Calculated properties

According to DFT-LDA, wurtzite SiGe [P63mc] has a computed band gap E_g of 0.3 eV. In experiments on Si0.5Ge0.5 (alloy, amorphous), the optical gap is 1.43 eV (film, hydrogenated a-Si,Ge:H, about 50 at.% Ge, magnetron sputtered, Tauc plot).

According to DFT (PBEsol), an arsenic substitutional on selenium (As_Se) in a sheet of ordered AlTe₀.₅Se₀.₅ (1/9 substitution) (remark: doubtful) has a conduction band minimum below the vacuum level of 5.1 eV.

According to SevenNet-l3i5 (machine-learned potential), AsP₃Te₄Th₄ [I4̄2m] has a modulus of rigidity (Hill average) of 21.45 GPa, an isotropic Young's modulus in the Voigt–Reuss–Hill (VRH) scheme of 58.59 GPa, a highest zone-center phonon frequency of the computed cell of 275.4 1/cm, a ν_H of 0.365, a polycrystalline P-wave velocity of 3.487 km/s and a polycrystalline transverse sound velocity of 1.605 km/s.

According to MACE-MPA-0+D3(BJ) (machine-learned potential), YTaO4 [P21] has a modulus of rigidity (Hill average) of 79.64 GPa and an isotropic Young's modulus in the Voigt–Reuss–Hill (VRH) scheme of 204.3 GPa. Experiment gives YTaO4 (P2/c) a Young's modulus of 182 GPa (film, nanoindentation).

According to DFT (PBEsol), LaO₇Si₂Y [C2] has a computed band gap E_g of 4.8 eV.

At the WC level, As₂B₃Sb (112̄0) [P3m1] (7.0 Å slab) (remark: doubtful: it includes the strain energy of another functional's geometry) shows a surface energy γ of 1.4 J m-2.

According to SevenNet-l3i5 (machine-learned potential), cubic cadmium monosulfide [F4̄3m] has a mean atomic volume of 26 Å³ per atom. As measured, CdS (F-43m) has a volume of 24.81 Å³/atom (diffraction).

At the DFT (PBEsol) level, ordered Ge₀.₂₅Si₀.₇₅ [Cmcm] shows a lattice constant a of 7.776 Å, a b lattice parameter of 10.98 Å and a lattice constant c of 3.892 Å.

According to TPSS, a lead substitutional on silver (Pb_Ag) in B1 silver monochloride (1/16 substitution) has a computed largest gap near E_F of 1.168 eV and a computed E_gap (HOMO-LUMO) of 0.000 eV. As measured, undoped AgCl (Fm-3m) has a band gap of 3.25 eV (0 K, indirect).

At the AM05 level, a (001) film of Pt2GeSi (about 7 Å thick (on the ordered crystal's own axes), with V for the outermost Ge) shows a D(E) averaged from about 0.2 eV below to about 0.2 eV above E_F of 0.647 states/eV per atom, a spin polarisation of the electronic states near the Fermi level of 35.31 % and a maximum site-projected spin moment of 2.285 μ_B.

According to DFT (PBEsol), a tin substitutional on indium (Sn_In) in BInP₂ [R3m] (1/7 substitution) has a D(E) averaged from about 0.4 eV below to about 0.4 eV above E_F of 0.181 states/eV per atom.

At the PET-OMat-S (machine-learned potential) level, Br₃CsTi [P6₃/mmc] shows a mean atomic volume of 33 Å³ per atom. When it is measured, the volume is 32.27 Å³/atom (diffraction).